Au4AgIn [Cmmm] was studied in r2SCAN+SOC, where its density of states within about 0.2 eV of the Fermi energy equals 0.294 states/eV per atom.
HgPb2Sn3Te6 [C2/m] (-2.4% uniaxial strain along [010]) was studied in r²SCAN (remark: doubtful), where its strain energy E_s equals 3.057 meV per atom.
Within HSE, θ-Al2Cu [I4/mcm] (-2.25% uniaxial strain along [100]) is found to have a cell volume per atom of 14.6 A^3/atom. When unstrained Al2Cu (I4/mcm) is measured, the volume is 14.96 Å³/atom (diffraction).
Within PET-OMat-S (machine-learned potential), As2GaIn4P3 [Imm2] (+2% biaxial strain in the (001) plane) is found to have a cell volume per atom of 26.9 A^3/atom.
Within LDA+U, CaFeGeO6Sr [F-43m] is found to have a density of states within about 0.2 eV of the Fermi energy of 0.373 states/eV per atom, a spin polarisation in the vicinity of the Fermi level of 35.19 % and a highest spin magnetic moment among all atomic sites of 3.797 Bohr magnetons.
Within PBEsol+DMFT, CoNi16Ru [C2/m] is found to have a theoretical E_gap of 0.00 eV.
Within MACE-MPA-0 (machine-learned potential), CuGeO3 (copper metagermanate) [R3c] is found to have a heat of formation of -1.21 eV atom⁻¹.
Within r2SCAN+rVV10, STeW [Cm] is found to have a lattice parameter a of 27.91 Å, a unit-cell parameter b of 3.345 Å, a unit-cell parameter c of 5.769 Å, a D_calc of 8.642 g/cm^3, a mean nearest-neighbor separation of 2.511 Å and a conventional unit-cell parameter β of 101.4 degrees.
Within SevenNet-l3i5 (machine-learned potential), Co4ZnSi3 [R3] (-0.8% biaxial strain in the (0001) plane) is found to have a strain energy E_s of 1.519 meV per atom and an average in-plane normal stress (+ tensile, − compressive) of -2.722 GPa.
AuTa5 [C2/m] was studied in GGA-PBEsol, where its density of states within about 0.2 eV of the Fermi energy equals 0.796 states/eV per atom.
AgZn5 [Cmmm] (-1.2% biaxial strain in the (001) plane) was studied in GGA-PBEsol (remark: doubtful), where its strain energy E_s equals 2.373 meV per atom.
Within GLLB-SC, MgS3Te3Zn5 [P3m1] (+1.5% uniaxial strain along [11-20]) is found to have a directionally averaged hole effective mass (harmonic mean) of 0.303 m₀.
MgSe3Zn2 [P-3m1] was studied in r²SCAN, where its D_calc equals 5.606 g/cm^3, its mean nearest-neighbor separation equals 2.677 Å, its lattice parameter a equals 3.797 Å, its unit-cell parameter c equals 18.60 Å and its average distance from the Se site to its 6 nearest neighbors equals 2.685 Å.
Within rev-vdW-DF2, C2N2 (ethanedinitrile) [Pbca] (+2% biaxial strain in the (001) plane) is found to have a strain energy E_s of -0.047 meV per atom and an average in-plane normal stress (+ tensile, − compressive) of 0.273 GPa.
Within B3PW91, Ba3Nb2O9Sr [P-3m1] (+2.4% uniaxial strain along [11-20]) is found to have a theoretical E_gap of 4.65 eV.
Mg3O8V2Zn [R-3m] (+2.4% uniaxial strain along [0001], other dimensions held) was studied in PBEsol+DMFT, where its largest persistent d-electron local moment in the paramagnet equals 0.971 Bohr magnetons and its largest instantaneous d-electron local moment equals 1.530 Bohr magnetons.